compound & space group & system & method & result & measured \\
\hline
barium metatantalate & P3̄1m, No. 162 & - & r²SCANh & high-frequency dielectric constant ε_∞ 3.56; lowest optical phonon frequency at Γ 26 cm-1; max. Gamma-point phonon frequency (incl. LO/TO splitting) 787 cm-1 & - \\
arsenic telluride & Pnn2, No. 34 & temperature: 300, bands: hse06, carriers: holes, doping: 19 & r²SCAN's bands fitted to HSE06's (without spin-orbit coupling) & E_g (HSE06) of the input bands 1.04 eV & - \\
Zr2Se3 & R-3 & - & r²SCAN+rVV10 & modulus of rigidity (G) 45 GPa; elastic modulus (E) 112 GPa & - \\
V7Fe9Sb8 & F-43m & - & DFT-r2SCAN & modulus of rigidity (G) 42 GPa; elastic modulus (E) 108 GPa & - \\
LiMgB₂ & R3m, No. 160 & - & DFT-r2SCAN & mean atomic volume 12.2 Å³/atom & - \\
Cs₁₂Li₅AuTa₆O₂₄ & Cm, No. 8 & - & r²SCANh & magnetic moment 0.00 Bohr magnetons per atom & - \\
aluminum nitride & P4₃32, No. 212 & - & DFT-r2SCAN & mean atomic volume 16.2 Å³/atom & AlN (P63mc): volume 10.43 Å³/atom (diffraction) \\
LiY2NCl2 & P-3m1 & - & r²SCAN+D4 & principal plasma energy ratio ħω_p,mid/ħω_p,max 1; solar absorptance of a flat surface 55 % & - \\
Sb4Se5S & P21/m & (301) surface & r²SCAN+rVV10 & surface energy 0.26 J/m² & - \\
K₂BaTiO₄ & Pnma, No. 62 & temperature: 300 & Boltzmann equation in PET-MAD, on a structure that the potential relaxed and DFT didn't & average κ_L at 300 K (MLIP, BTE) 1.99 W/m·K; lattice thermal conductivity along the most conductive direction at 300 K from the Boltzmann transport equation with a machine-learned potential 3.34 W/m·K; lowest directional lattice thermal conductivity at 300 K from the Boltzmann transport equation with a machine-learning interatomic potential 1.16 W/m·K; ratio of largest to smallest principal lattice thermal conductivity at 300 K from the phonon Boltzmann equation with a machine-learnt potential 2.88; κ_L,avg (300 K, isotopically pure, BTE, MLIP) 1.99 W/m·K; mean relative phonon linewidth at 300 K (BTE, machine-learning potential) 3.84 % & - \\
Li2CrVO4 & P2/m & - & harmonic phonons (r²SCAN+U, with PBEsol+U's Born charges) & lowest optical phonon frequency at Γ from r2SCAN+U (negative if imaginary) 215 cm-1; r2SCAN+U wavenumber of the highest optical mode at Γ excluding the non-analytical term 603 cm-1; r2SCAN+U frequency of the lowest cell-doubling zone-boundary phonon (imaginary modes listed as negative) 32 cm-1; frequency of the most unstable phonon mode from r²SCAN+U (negative, or 0 if all modes are stable) 0 cm-1; highest lattice vibrational frequency from r2SCAN with a Hubbard U correction 680 cm-1; ⟨ω_ph⟩ (r2SCAN+U) 385 cm-1 & - \\
rock-salt strontium telluride & - & - & r²SCAN+rVV10 & ΔH_f -2.04 eV atom⁻¹ & - \\
lutetium monochloride & P6̄m2, No. 187 & - & DFT-HSE06 & theoretical energy gap 0.00 eV & - \\
AlTiBO₅ & P2₁/c, No. 14 & NM calculation & r²SCAN+U & ΔH_f -3.13 eV atom⁻¹ & - \\
calcium peroxide & C2/c, No. 15 & - & DFT-r2SCAN & crystallographic density D_x 3.15 g cm⁻³; energy above the lowest-energy combination of other phases -2 meV atom⁻¹; cohesive energy E_c 4.75 eV atom⁻¹ & CaO2 (I4/mmm): density 3.23 g/cm³ \\
BaCu2O4 & C2/m & temperature: 300 & r²SCAN+U & lattice thermal conductivity along the most conductive direction at 300 K (BTE, r2SCAN+U) 23.74 W/m·K; average κ_L at 300 K without isotope scattering (r2SCAN+U, phonon BTE) 9.90 W/m·K; four-phonon scattering fraction for heat-carrying modes at 300 K from the Boltzmann transport equation with r2SCAN+U 11.8 %; thermal-conductivity-weighted median phonon mean free path Λ_50 at 300 K (Boltzmann transport, r2SCAN with Hubbard U) 18.5 nm; lattice thermal conductivity along the a axis at 300 K from the Boltzmann transport equation with r2SCAN+U 2.08 W/m·K; κ_lat,b (300 K, BTE, r²SCAN+U) 23.74 W/m·K & - \\